Computed values

orthorhombic CuNi [Pmma] (keeping the PtCu lattice) was studied in DFT-HSE06, where its density of electronic states g(E) within roughly 0.2 eV on either side of the Fermi level equals 0.275 states/eV per atom, its spin polarization near the Fermi level equals -13.52 % and its largest atomic spin magnetic moment equals 0.999 μ_B.
orthorhombic AgIrCaBaN [Imma] (+1% (001) biaxial strain) was studied in DFT-r2SCAN, where its longest Ag–neighbour distance in the first coordination sphere equals 3.325 Å and its (001) out-of-plane strain equals -0.920 %.
Within r2SCAN+rVV10, B2 CoFe [Pm-3m] (-1.2% biaxial strain in the (110) plane) is found to have a volume of 11.1 Å3/atom. In the lab, unstrained CoFe (Pm-3m) shows a volume of 11.66 Å³/atom (diffraction).
orthorhombic Ga2InN2As [Imm2] (+1.5% (001) biaxial strain) was studied in MACE-MPA-0 (machine-learned potential) (remark: doubtful: it relaxed to a cell whose proportions differ from the given one's by over 8%), where its total energy per atom referenced to zero strain equals 1.745 meV per atom and its average in-plane stress (tensile positive) equals 1.136 GPa.
Within DFT-PBEsol, monoclinic TiAg2BaF8 [P2/m] is found to have a volume of 15.7 Å3/atom.
Ti2NbGe2Si4 [C222] was studied in DFT-PBEsol, where its ΔEf equals -0.60 eV atom⁻¹.
Within DFT-PBEsol, Ir4Sb3AsTe4 [Cm] is found to have a compression modulus of 134 GPa.
trigonal Sn2Rb2PSb [P3m1] was studied in DFT-HSE06, where its calculated band gap equals 0.60 eV.
Within SCAN+rVV10, rhombohedral ordered In0.6Al0.4As [R3m] (P = 3 GPa) is found to have a volume of 24.8 Å3/atom.
trigonal ordered AlSe0.5S0.5 [P3m1] was studied in HSE06+D3 (remark: without LO-TO splitting), where its highest optical phonon frequency at Γ equals 486 cm⁻¹.
Within vdW-DF-cx, orthorhombic Sn2Cu5In [Amm2] (remark: doubtful) is found to have a density of electronic states g(E) within roughly 0.2 eV on either side of the Fermi level of 0.227 states/eV per atom.
Within DFT-r2SCAN, rhombohedral Sc2MgSiO6 [R3] (remark: without LO-TO splitting) is found to have a highest optical phonon frequency at Γ of 726 cm⁻¹.
Within DFT-PBEsol, triclinic Zn4Cd2SeS5 [P1] (+3% [001] uniaxial strain, lateral dimensions fixed) is found to have a calculated band gap of 1.30 eV.
EuMnCoP2 [I-4m2] was studied in LDA+U, where its density of electronic states g(E) within roughly 0.2 eV on either side of the Fermi level equals 0.493 states/eV per atom, its spin polarization near the Fermi level equals 14.55 % and its largest atomic spin magnetic moment equals 6.684 μ_B.
tetragonal Sc2TmO4I [P4/mmm] was studied in HSEsol, where its volume equals 15.5 Å3/atom.
Pt4S3Se5 [P3m1] (+1% biaxial strain in the (0001) plane) was studied in rVV10, where its density of electronic states g(E) within roughly 0.4 eV on either side of the Fermi level equals 0.272 states/eV per atom, its total energy per atom referenced to zero strain equals 2.197 meV per atom and its average in-plane stress (tensile positive) equals 1.638 GPa.